Q: What does HSE06 give for Cs2BiInF6 (Fm-3m)?
A: The calculated energy band gap is 2.89 eV.

Task: estimate the HSE06 result for tetragonal Co2LiO4 (I41/amd).
Answer: calculated min. direct gap 2.39 eV and density 5.01 g/cm³

Q: What does r2SCANh give for chalcopyrite silver aluminium sulfide?
A: The net magnetic moment μ is 0.00 μ_B/atom.

Q: What does r2SCAN give for monoclinic K2MgS4Si (C2)?
A: The average volume per atom is 27.1 Å³/atom.

Task: estimate the r2SCAN result for monoclinic AgB2O6Sr2 (C2/m).
Answer: max. atomic moment 0.32 Bohr magnetons, spontaneous magnetization 0.00 T and min(E_non-FM) − E_FM -31 meV per magnetic atom

Task: estimate the r2SCAN result for monoclinic ordered Hf0.5Ti0.5O2 (C2/m).
Answer: ΔH_f -3.53 eV atom⁻¹
In experiments on HfTiO4 (orthorhombic alpha-PbO2 type, disordered, Pbcn), the formation enthalpy is -2034 kJ/mol (powder, 298 K, oxide-melt solution calorimetry with tabulated oxide enthalpies).

Q: What does r2SCAN give for hexagonal CsKPd (P63/mmc)?
A: The ΔH_f is 0.09 eV atom⁻¹.

Q: What does r2SCAN+rVV10 give for trigonal Br7Nb3S (P3m1)?
A: The density is 5.22 g/cm³, the formation energy ΔE_cp relative to the most competing phases is -56 meV atom⁻¹ and the crystal binding energy relative to isolated atoms is 4.27 eV atom⁻¹.

Task: estimate the r2SCAN result for tetragonal CuLi2O4Si (I-42m).
Answer: ΔH_f -2.19 eV atom⁻¹

Task: estimate the TASK result for trigonal AlF6LiRb2 (P-3m1).
Answer: excess of the minimum direct energy gap over E_g (DFT, TASK functional) 0.00 eV

Q: What does r2SCAN give for monoclinic CoMnO3 (C2/m)?
A: The density is 5.27 g/cm³, the formation energy ΔE_cp relative to the most competing phases is 47 meV atom⁻¹, the crystal binding energy relative to isolated atoms is 4.99 eV atom⁻¹ and the N(E_F) is 0.15 per eV per atom.

Q: What does PBE give for tetragonal AsBi4FeNa4 (I4/mmm)?
A: The max. atomic moment is 1.48 Bohr magnetons, the spontaneous magnetization is 0.06 T, the spin polarization ratio at the Fermi energy (absolute value) is 10 % and the min(E_non-FM) − E_FM is 0.0 meV per magnetic atom.